First-principles data

formula & space group & case & method & remark & ε(0) & measured \\
\hline
Pb$_2$O$_3$ & P2$_1$/c & - & DFT-PBEsol & doubtful & 29.6 & static permittivity = 15 (powder, 300 K, dielectric measurement) \\
Na$_4$BaP$_2$ & R$\bar{3}$m & - & DFT-PBEsol & doubtful & 22.9 & - \\
α-TeO$_2$ & - & +2.4% uniaxial strain along [100] & DFT-PBEsol & - & 26.5 & unstrained TeO2 (P41212): static permittivity = 23.44 (single crystal) \\
In$_4$S$_4$TeSe & Imm2 & +3% shear strain between [010] and [001] & DFT-PBEsol & - & 8.6 & - \\
double perovskite Ba$_2$ScSbO$_6$ & - & +0.75% biaxial strain in the (001) plane & N12 & - & 23.0 & unstrained Ba2ScSbO6 (tetragonal): static permittivity = 24.3 (at 1 MHz) \\
Al3InAs4 & P-43m & at 1.5 GPa & BLYP & doubtful & 13.3 & - \\
ordered Ba$_{0.75}$Ca$_{0.25}$Te & Cmmm & - & DFT-r2SCAN & - & 12.6 & - \\
LaLuO$_3$ & P$\bar{6}$m2 & - & r2SCAN+D3(BJ) & - & 13.2 & LaLuO3 (perovskite, Pnma): static permittivity = 22 (single crystal) \\